With r²SCAN, we obtain for InGa5P3As3 (P3m1) a conduction-band effective mass of 0.08 m_0.

With GGA-PBE, we obtain for a two-dimensional structure of HfSTe (+2.25% biaxial strain in its plane) an E_strain of 11.97 meV atom⁻¹ and an average in-plane stress (tensile positive) of 2.098 N/m.

When NiSb (P63/mmc) is measured, the formation enthalpy is -20 kcal/mol, or -0.434 eV/atom (298 K). With LAK, we obtain for nickel monoantimonide (NiSb) (Fm-3m) (remark: doubtful: it includes the strain energy of another functional's geometry) an E_form of 0.17 eV per atom.

With MACE-MPA-0+D3(BJ) (machine-learned potential), we obtain for BaSrP4O12 (P2/m) a lowest zone-center optical phonon frequency (negative if imaginary) of 83.90 cm-1.

Experiment gives FeCl2 (R-3m) a saturation moment per atom of 1.467 μB (single crystal, in a saturating field, 4.2 K, saturation magnetisation above the metamagnetic transition). Calculations on iron dichloride (FeCl2) (Fm-3m) with GGA-PBEsol (remark: not the ground state) yield a net magnetization of 1.33 μB per atom.

Calculations on rhombohedral Al4C3 (R-3m) (+3% biaxial strain in the (0001) plane) with WC yield a hole effective mass (harmonic mean over directions) of 0.687 m_0.

With PET-OMat-S (machine-learned potential), we obtain for dipotassium tritelluride (K2Te3) (Pnma) (+3.6% shear strain between [010] and [001]) an E_strain of 0.890 meV atom⁻¹ and a tangential stress of 0.194 GPa.

With GGA-PBEsol, we obtain for Sr3V2O8 (R-3m) (+1.2% uniaxial strain along [0001]) (remark: without LO-TO splitting) a highest Γ-point phonon frequency of 879 cm-1.

With rev-vdW-DF2, we obtain for Cu8O2SeS (F-43m) a theoretical band gap of 1.15 eV.

Calculations on SiSn (R3m) with GGA-PBEsol yield a cell length a of 4.222 Å, a lattice parameter c of 52.12 Å, a density of 4.544 g/cm3, an average nearest-neighbor distance ⟨dNN⟩ of 2.521 Å, a minimum first-shell distance around Si of 2.349 Å and a maximum distance from Si to its first-shell neighbors of 2.599 Å.

With r2SCAN+SOC, we obtain for HfZrVN3 (P3m1) (remark: doubtful) an E_form of -1.61 eV per atom.

Calculations on TaInS2 (P-6m2) with PW91 yield an average DOS within approximately ±0.2 eV of the Fermi level of 0.370 states/eV per atom and a mean carrier speed at the Fermi energy of 5.063 10⁵ m/s.

With GGA-PBE, we obtain for Co2GeSi (P2_1/m) (remark: doubtful: it includes the strain energy of another functional's geometry) an E_form of -0.34 eV per atom.

Calculations on Ga4Te2SeS (P3m1) with PET-OMAD-S+D3(BJ) (machine-learned potential) yield a B0 of 37 GPa.

Calculations on VSeTe (P-6m2) with GGA-PBEsol (remark: doubtful: it includes the strain energy of another functional's geometry) yield an E_form of -0.46 eV per atom.

With GGA-PBEsol, we obtain for PdCu7In4 (P-3m1) (+1% uniaxial strain along [11-20], other dimensions held) an average DOS within approximately ±0.4 eV of the Fermi level of 0.234 states/eV per atom, an E_strain of 0.569 meV atom⁻¹ and a longitudinal stress in uniaxial tension (+) or compression (−) of 1.582 GPa.

Calculations on Ru5Rh (P-3m1) (+1.2% biaxial strain in the (0001) plane) with PBE+SOC yield a theoretical band gap of 0.00 eV.

Calculations on Sc2GaN3 (P-3m1) (+1% biaxial strain in the (0001) plane, other dimensions held) with SCAN yield a theoretical minimum vertical band gap of 2.511 eV.

Calculations on Sn2Si4C3Ge3 (P3m1) with GGA-PBEsol yield an average DOS within approximately ±0.4 eV of the Fermi level of 0.174 states/eV per atom.

With GGA-PBEsol, we obtain for MnFeCo2 (Imm2) (+1.2% biaxial strain in the (001) plane) a maximum distance from Fe to its first-shell neighbors of 2.853 Å and an out-of-plane strain normal to (001) of -0.708 %.

With GGA-PBE, we obtain for Pd3Ag3Sn2 (Pmm2) an E_form of -0.24 eV per atom.

In the lab, SbI3 (R-3) shows a band gap of 2.3 eV. Calculations on rhombohedral antimony(III) iodide with HSE06@PBE yield a theoretical minimum vertical band gap of 2.641 eV.

With GGA-PBE, we obtain for LaBiGa2S6 (P4/mmm) (remark: doubtful: it includes the strain energy of another functional's geometry) an E_form of -0.51 eV per atom.

Calculations on Hf5CN4 (R-3m) (-1.5% biaxial strain in the (0001) plane) with SevenNet-0 (machine-learned potential) yield a cell volume per atom of 11.7 Å³/atom.